triclinic Na2HgSnSe3S (space group #1) by DFT (PBEsol) (remark: doubtful) -> static dielectric constant 11.3
K2CdSiTe4 (space group I-42m), +2.4% shear strain between [110] and [001] by r2SCAN meta-GGA -> static dielectric constant 9.6
rhombohedral InAl3P2As2 (space group #160), P = 6 GPa by r2SCAN meta-GGA -> static dielectric constant 10.1
monoclinic Cs2Mg2Au2Se3S (space group #8) by r2SCAN meta-GGA -> static dielectric constant 8.9
rhombohedral CaNiF6 (space group #148) by DFT (PBEsol) -> static dielectric constant 6.2
rhombohedral CsIrTe2 (space group #166), uniaxial [0001] strain of +2.25% by r2SCAN meta-GGA -> static dielectric constant 13.6
monoclinic YScAl2N4 (space group #12), biaxial ε∥ = +1.2%, (010) plane by DFT (PBEsol) -> static dielectric constant 38.6
SrBiAsO6 (space group P312) by DFT (PBEsol) -> static dielectric constant 11.6
hexagonal BaZnOSe (space group #186) by DFT (PBEsol) -> static dielectric constant 12.0
monoclinic Mg4TaNbN6 (space group #8), P = 10 GPa by r2SCAN meta-GGA -> static dielectric constant 24.5
TeS2 (space group P41212) by DFT (PBEsol) (remark: doubtful) -> static dielectric constant 50.7
rhombohedral sodium lutetium sulfide (NaLuS2) (space group #166) by DFT (PBEsol) -> static dielectric constant 13.3
monoclinic sodium hydrogen selenide (NaHSe) (space group #11) by DFT (PBEsol) -> static dielectric constant 8.6
NaLiGa2S4 (space group I-4) by r2SCAN meta-GGA -> static dielectric constant 7.5
pyrite-type platinum pernitride by r2SCAN+D3(BJ)-ATM -> static dielectric constant 18.9
hexagonal LiBa2AgP2 (space group #187) by DFT (PBEsol) (remark: doubtful) -> static dielectric constant 26.3
rutile GeO2 (space group P42/mnm), +3% shear strain between [001] and [110] by DFT (PBEsol) -> static dielectric constant 14.2 [lab value: unstrained GeO2 (P42/mnm): static permittivity = 14.5 (single crystal, in the basal plane, infrared reflectance)]
rhombohedral LuRhF6 (space group #148) by DFT (PBEsol) -> static dielectric constant 5.7
CdHgZn4S4Se2 (space group Cm) by DFT (PBEsol) (remark: doubtful) -> static dielectric constant 11.5
tetragonal Mg2AgAlSe4 (space group #121), biaxial ε∥ = +2.4%, (001) plane by r2SCAN meta-GGA -> static dielectric constant 7.6
CsRbMg2As2 (space group P4mm) by DFT (PBEsol) (remark: doubtful) -> static dielectric constant 12.1
delafossite copper aluminum oxide (space group #166) by DFT-LDA -> static dielectric constant 9.5 [lab value: static permittivity = 5.5 (single crystal, along c, polarized infrared reflectance)]
Ba4Po3Te (space group Pm-3m) by DFT (PBEsol) -> static dielectric constant 14.0
monoclinic Mg5S2SeTe2 (space group #8) by DFT (PBEsol) -> static dielectric constant 7.7